Computed values

DFT-r2SCAN predicts that AsNpS (space group P4/nmm, #129) has a volume of 21 A^3/atom.

PET-OMAD-S+D3(BJ) (machine-learned potential) gives C16H10HgN4S4 (space group C2, #5) ((001) plane strained biaxially by -0.8%) a volume of 11 A^3/atom. Experiment gives unstrained C16H10HgN4S4 (C2) a volume of 12.51 Å³/atom (105 K, diffraction).

SevenNet-l3i5 (machine-learned potential) predicts that AuSbO2 (space group C2/m) has a volume of 18 A^3/atom.

DFT-PBEsol predicts that Ni2Si3V (space group Fmmm, #69) has a volume of 13 A^3/atom.

DFT-r2SCAN gives Al4SiSnTe2 (space group I-4, #82) a volume of 28 A^3/atom.

DFT-HSE06 gives Cu2MgTe4Ti (space group I-4, #82) a volume of 29 A^3/atom.

DFT-PBEsol gives Zr3Co2Cu (space group P4/mmm) (-0.5% biaxial strain in the (001) plane) a volume of 16 A^3/atom.

revTPSS gives CsCl-type AlIr (16 GPa) a volume of 13 A^3/atom.

DFT-r2SCAN predicts that Pb3SeTe2 (space group Cmmm, #65) (6 GPa) has a volume of 27 A^3/atom.

Stillinger-Weber (force field) predicts that Cd2Hg2STe3 (space group P1, #1) (under uniaxial strain of -2% in the [001] direction) has a volume of 31 A^3/atom.

DFT-HSE06 predicts that Nb2WSiGe5 (space group C2) has a volume of 15 A^3/atom.

DFT-PBEsol predicts that Lu2Pt (space group Pnma) has a volume of 23 A^3/atom.

DFT-HSE06 predicts that BiLuO4 (space group P2_1/c, #14) (under uniaxial strain of -1% in the [001] direction) has a volume of 13 A^3/atom.

PET-OMAD-S (machine-learned potential) gives Nb2Rh2TlSb (space group I-42d) a volume of 19 A^3/atom.

vdW-DF3-opt1 predicts that Au2In2Sb (space group P-3m1, #164) ((0001) plane strained biaxially by -2%) has a volume of 24 A^3/atom.

DFT-PBEsol gives N3PZn2 (space group Cmc2_1, #36) ((001) plane strained biaxially by +2%) a volume of 11 A^3/atom.

PET-OMat-S+D3(BJ) (machine-learned potential) gives Br2H2Se2TiZr (space group R3m, #160) ((0001) plane strained biaxially by -2.25%) a volume of 17 A^3/atom.

DFT-r2SCAN predicts that Ge5MoRh4 (space group P4/mmm, #123) has a volume of 14 A^3/atom.

DFT-r2SCAN gives CCrGaZr (space group P3m1, #156) a volume of 14 A^3/atom.

MACE-MPA-0 (machine-learned potential) predicts that Co3FePt3 (space group R3m, #160) has a volume of 14 A^3/atom.

DFT-HSE06 predicts that O4Pb2Ti (space group I4/mmm, #139) (3 GPa) has a volume of 14 A^3/atom.

SevenNet-l3i5 (machine-learned potential) predicts that AlIr3 (space group I4/mcm, #140) (5 GPa) has a volume of 14 A^3/atom.

DFT-PBEsol predicts that Al3PtW2 (space group R-3m, #166) has a volume of 15 A^3/atom.

PET-OMAD-S (machine-learned potential) gives N6Sn3W (space group Cmc2_1, #36) a volume of 13 A^3/atom.

DFT-PBEsol predicts that Sr2Cd3ZnGa4 (space group P-4m2) has a volume of 22 A^3/atom.

DFT-PBEsol predicts that AgAl2Co (space group Fm-3m, #225) (2.5 GPa) has a volume of 13 A^3/atom.

rVV10 gives C8H18N2O4 (space group C2/m, #12) a volume of 8 A^3/atom. In experiments on it, the volume is 8.38 Å³/atom (298 K, diffraction).

LAK gives O7Sc2Sr3 (space group I4/mmm, #139) a volume of 15 A^3/atom.

PET-MAD-S 1.6+D3(BJ) (machine-learned potential) gives ordered BCl0.5Br2.5 (space group Pm, #6) (4 GPa) a volume of 23 A^3/atom.

DFT (LDA) predicts that AsFeNi (space group P-62m, #189) has a volume of 12 A^3/atom.

r²SCAN+rVV10 gives InGaTe2 (space group I222) a volume of 30 A^3/atom.

DFT-HSE06 gives Li2SnZn (space group F-43m, #216) a volume of 17 A^3/atom. Measurements on Li2SnZn (Fm-3m) find a volume of 18.38 Å³/atom (diffraction).